Simulation summary

InS in Pnnm, +2.4% isotropic strain within the (100) plane | MACE-MPA-0 (machine-learned potential) (remark: doubtful: it relaxed to a cell whose proportions differ from the given one's by over 8%; without LO-TO splitting) | highest Γ-point phonon frequency 294 cm-1 [expt.: unstrained InS (Pnnm): highest zone-centre phonon = 317.6 cm⁻¹ (single crystal, 300 K, Raman scattering)]